rSCAN predicts that the (11-20) surface of Al2NP (P3m1) (5.2 Å film) has a calculated band gap of 1.79 eV.
DFT-PBEsol predicts that orthorhombic ScGaN2 (Imma, No. 74) has a calculated gap between filled and empty levels of 0.000 eV.
PBE+D3 gives a freestanding sheet of trigonal SnSSe (P3m1, No. 156) (3 layers thick) (remark: doubtful) an electron affinity of 5.21 eV.
DFT-PBE predicts that an In(Bi) center in cubic Sr4Bi3 (I-43d, No. 220) (In doping level: 8.33%) (remark: doubtful: the cells may differ in a second way, such as a distortion that only some of them made, so their differences needn't come from the stated change) has a lattice constant a of 10.26 Å, a mean distance from the doped site to its 8 nearest neighbours of 3.666 Å and a change in volume per atom of 1.365 %.
rev-vdW-DF2 gives a freestanding sheet of r-BN (R3m, No. 160) (1-layer) a cleavage energy of 0.36 J/m².
PBE0 gives the tetragonal SnSi2(101) surface (I4_1/amd, No. 141) (H-terminated 4.0 Å slab) a calculated band gap of 2.64 eV.
DFT-PBE predicts that the orthorhombic WP2(010) surface (Cmc2_1, No. 36) (t_film = 22.4 Å) has a mean distance to the nearest neighbour of 2.288 Å, a distance between the film's outermost nuclei of 21.45 Å and a shortest distance between two atoms of 2.160 Å.
PBE0 predicts that rosiaite (PbSb2O6) has a calculated band gap of 3.81 eV. Experimentally, it has an optical gap of 3.54 eV (taking the edge as indirect, at an unstated temperature, by diffuse reflectance, on a powder).